First-principles data

Calculations on tetragonal BNi2Rh4Ti2 in No. 139 with HSE06 yield a density of electronic states g(E) within roughly 0.2 eV on either side of the Fermi level of 0.485 states/eV per atom. With rev-vdW-DF2, we obtain for trigonal Nb2PtS8Ti in No. 156 a cell volume per atom of 19 Å^3/atom. Calculations on orthorhombic Ba4SbSe8Y in No. 65 with TASK yield a theoretical electronic band gap of 0.2 eV. Calculations on rhombohedral Al4Cu2Fe in No. 166 with optB88-vdW (remark: doubtful: it includes the strain energy of another functional's geometry) yield a structural energy difference relative to the R3m form of -29.83 meV atom⁻¹. Calculations on monoclinic Mo2Re2SSe7 in No. 8 (uniaxial strain ∥ [001]: -1.6%) with rev-vdW-DF2 yield a density of electronic states g(E) within roughly 0.4 eV on either side of the Fermi level of 0.200 states/eV per atom, a strain energy of 2.398 meV atom⁻¹ and an axial stress under uniaxial loading (tensile positive) of -2.276 GPa. Calculations on B11 AuTi (+3% (110) biaxial strain) with PBEsol yield a spectral reflectance at 589 nm of 57.58 %, a RI at 589 nm of 3.218, an extinction coefficient k at 589 nm of 3.543, a RI at 193 nm of 1.383 and an extinction coefficient k at 193 nm of 2.281. Measurements on BPd3Sm (Pm-3m) find a volume of 14.36 Å³/atom (diffraction). With SevenNet-l3i5 (machine-learned potential), we obtain for cubic BPd3Sm in No. 221 a cell volume per atom of 17 Å^3/atom. With PBEsol, we obtain for cubic Ca8Pd in No. 225 a G_Hill of 10.04 GPa, a Young's modulus (Voigt–Reuss–Hill average) of 25.88 GPa, a c11 of 29.87 GPa, a c12 of 15.61 GPa and a c44 of 12.64 GPa.